compound  space group  case  functional  remark  result  expt.
Zr4C3N  R-3m  -  GGA-PBEsol  -  density of states within about 0.2 eV of the Fermi level 0.171 states/eV per atom  -
Ga2AlSbAs2  P3m1  -  r²SCAN  -  volume 25 Å³ per atom  -
Pb2BiTaO6  P4/mmm  -  GGA-PBE  -  density of states within about 0.2 eV of the Fermi level 0.163 states/eV per atom  -
NaSr2SiI  P4mm  -1% uniaxial strain along [001]  PET-OMat-S (machine-learned potential)  without LO-TO splitting  highest zone-center phonon 264 cm⁻¹  -
Ca4Bi2O  I4/mmm  -  r2SCAN+D3(BJ)  -  volume 26 Å³ per atom  -
ZrNbSi2  Pmmm  at 2.5 GPa  GGA-PBEsol  -  density of states within about 0.2 eV of the Fermi level 0.563 states/eV per atom  -
GaBNP  P-6m2  -0.5% biaxial strain in the (0001) plane  r2SCAN+rVV10  -  electron effective mass 0.24 electron masses  -
ordered Hf0.25Zr0.75O2  Pmmm  at 6 GPa  WC  -  calculated smallest direct gap 3.382 eV  -
HfW7N8  Cmmm  -  r2SCAN+rVV10  -  density of states within about 0.4 eV of the Fermi level 0.470 states/eV per atom  -
Se  P3_121  -  GGA-PBEsol  without LO-TO splitting  highest zone-center phonon 201 cm⁻¹  highest zone-centre phonon 237 cm⁻¹ (trigonal, A1 mode, Raman scattering)
Sr3Ru2O7  I4/mmm  -1.5% uniaxial strain along [110]  GGA-PBE  -  density of states within about 0.4 eV of the Fermi level 0.409 states/eV per atom; spin polarisation near the Fermi level -25.46 %; largest spin moment on one atom 1.335 μB; energy relative to the unstrained cell 1.809 meV/atom; uniaxial stress, positive in tension -2.431 GPa  -
Nb3Co3Ge2Si  P-62m  -3% biaxial strain in the (10-10) plane  GGA-PBEsol  -  calculated band gap 0.0 eV  -
AgCoAl  I4mm  +4.5% biaxial strain in the (001) plane  GGA-PBEsol  -  strain normal to the (001) plane -5.643 %  -
HfO2  P4_2/nmc  +1% biaxial strain in the (001) plane  GGA-PBE  -  lattice constant a 3.639 Å; lattice constant c 5.221 Å; density 10.11 g/cm³; mean distance to the nearest neighbour 2.084 Å; shortest distance from O to its first shell of neighbours 2.084 Å; longest distance from O to its first shell of neighbours 2.084 Å  unstrained HfO2 (phase not stated): density 10.108 g/cm³ (X-ray diffraction)
gray tin (Sn)  -  -  GFN1-xTB (tight binding)  without LO-TO splitting  highest zone-center phonon 215 cm⁻¹  Sn (alpha-Sn, diamond structure, Fd-3m): highest zone-centre phonon 197 cm⁻¹ (film, Raman spectroscopy)
CdSe  P63/mmc  -  LDA (VWN)  doubtful  density of states within about 0.4 eV of the Fermi level 0.070 states/eV per atom  -
ordered GaP0.25Sb0.75  Pmm2  on the lattice of In4PSb3  LDA  -  density of states within about 0.2 eV of the Fermi level 0.049 states/eV per atom  -
MgSe2  P6_3/mmc  -  GGA-PBEsol  -  volume 25 Å³ per atom  -
Fe4Co5Ni  Cmmm  -  GGA-PBE  -  magnetic moment 2.0 μB per atom  -
gamma TiAl  -  -  r²SCAN  -  transverse speed of sound in a polycrystal 4.481 km/s; elastic Debye temperature 586.1 K  -
AgAl  P3m1  on the lattice of CoAl  r²SCAN  -  density of states within about 0.2 eV of the Fermi level 0.215 states/eV per atom; mean Fermi velocity 7.606 10⁵ m/s  -
hcp Cu  -  +2% biaxial strain in the (0001) plane  GGA-PBE  -  volume 12 Å³ per atom  unstrained Cu (Fm-3m): volume 11.81 Å³/atom (diffraction)
ordered Sc0.5In0.5N  C2/m  -0.8% biaxial strain in the (001) plane  PET-MAD-S 1.6 (machine-learned potential)  -  energy relative to the unstrained cell 1.847 meV/atom; mean in-plane stress, positive in tension -3.132 GPa  -
γ′-Fe4C  -  +1.6% uniaxial strain along [110]  GGA-PBE  -  magnetic moment 1.6 μB per atom  -
CuCdO2  P4/nmm  -  GGA-PBEsol  -  density 6.326 g/cm³; mean distance to the nearest neighbour 2.082 Å; lattice constant a 3.976 Å; lattice constant c 6.907 Å; mean distance from the Cd site to its 4 nearest neighbours 2.172 Å  -
ordered Hf0.25Zr0.5Ti0.25O2  C222  -1% biaxial strain in the (001) plane  GGA-PBE  doubtful  hole mass (harmonic mean over directions) 2.734 m_e  -
ZrTe2  Pa-3  -  SevenNet-0 (machine-learned potential)  doubtful: it includes the strain energy of another functional's geometry  formation energy -0.7 eV per atom  ZrTe2 (P-3m1): formation enthalpy -294.1 kJ/mol (powder, 298.15 K, fluorine combustion calorimetry)
ordered Mg0.5Zn0.5O  R-3m  -1% biaxial strain in the (0001) plane  rigid-ion Morse (force field)  -  volume 9 Å³ per atom  -
MoP  P-6m2  +3.6% uniaxial strain along [11-20], other dimensions held  r²SCAN  -  density of states within about 0.2 eV of the Fermi level 0.427 states/eV per atom; mean Fermi velocity 5.715 10⁵ m/s  -
Nb2S5  Pmmn  -  GGA-PBEsol  -  formation energy -0.7 eV per atom  -
Ir3Ga  Pm-3m  -  r²SCAN  -  lowest optical phonon at the zone centre (negative if imaginary) 80.91 cm⁻¹  -
delafossite CuInO2  R-3m  -  GGA-PBEsol  -  formation energy -1.2 eV per atom  -